Simulation summary

With vdW-DF-cx, we obtain for Sb2S in C2/m a crystal density of 5.29 g/cc, an energy above the convex hull of competing phases of 155 meV per atom and a DOS at E_F of 0.11 per eV per atom. With r²SCAN+rVV10, we obtain for the In3CuSb2Te2(001) surface in P-4m2 a surface energy per unit area of 0.37 J/m². With the RPA on the volume (on r²SCAN's orbitals), we obtain for HfGeO4 in I41/a a volume in the random-phase approximation of 10.23 Å³/atom. When it is measured, the volume is 10.34 Å³/atom (diffraction). With DFT-r2SCAN, we obtain for GaCa2GeN in P21/m an E_form of -0.85 eV/atom. With revTPSS, we obtain for MnLaSi in P4/nmm an E_form of -0.55 eV/atom. Calculations on Co3Fe2 in I4/mmm with PBEsol+DMFT at 600 K with a fixed double counting, paramagnetic yield a PM-state E_gap (DMFT) of 0.0 eV, a largest unscreened (instantaneous) local moment along one axis within DMFT of 2.64 μB and a largest screened local moment along one axis from paramagnetic DMFT of 2.34 μB. Calculations on the alpha-Al4SiC4(21-30) surface with DFT-r2SCAN yield a surface energy per unit area of 1.97 J/m². Calculations on the In5Ni(012) surface in Pmma (no spin) with DFT-r2SCAN yield a surface energy per unit area of 0.54 J/m². With DFT-r2SCAN, we obtain for Au17Ca2 in R-3m a calculated VBM–CBM gap of 0.00 eV. With DFT-HSE06, we obtain for CsAsCl4 in Pbcm a calculated VBM–CBM gap of 4.17 eV. Calculations on Ca2NF in R-3m with DFT-r2SCAN yield a V/N of 15.3 Å³/atom. With DFT-r2SCAN, we obtain for AlCo2O4 in Imma a crystal density of 5.28 g/cc, an energy above the convex hull of competing phases of 0 meV per atom and a cohesive energy of 5.51 eV/atom. With r²SCAN+rVV10, we obtain for Ba3P2Se8 in P21/c a shear elastic modulus of 16 GPa and a tensile modulus of 41 GPa. With DFT-r2SCAN, we obtain for holmium ferrite (HoFeO3) in Pnma (remark: 4f moments left out) a magnetisation with non-collinear order allowed of 0.00 T and a net magnetisation per magnetic atom with non-collinear spins allowed of 0.00 μB. Calculations on V4O5F7 in P1 with r²SCAN+U yield a V/N of 12.3 Å³/atom. Calculations on Mo2Ti3Si3 in Amm2 with r²SCAN+DMFT at 600 K with a fixed double counting, paramagnetic yield a PM-state E_gap (DMFT) of 0.0 eV, a m*/m_band (DMFT) of 1.16, a γ per formula unit (DMFT) of 18.4 mJ/(mol K²), a largest unscreened (instantaneous) local moment along one axis within DMFT of 1.76 μB and a largest screened local moment along one axis from paramagnetic DMFT of 0.18 μB.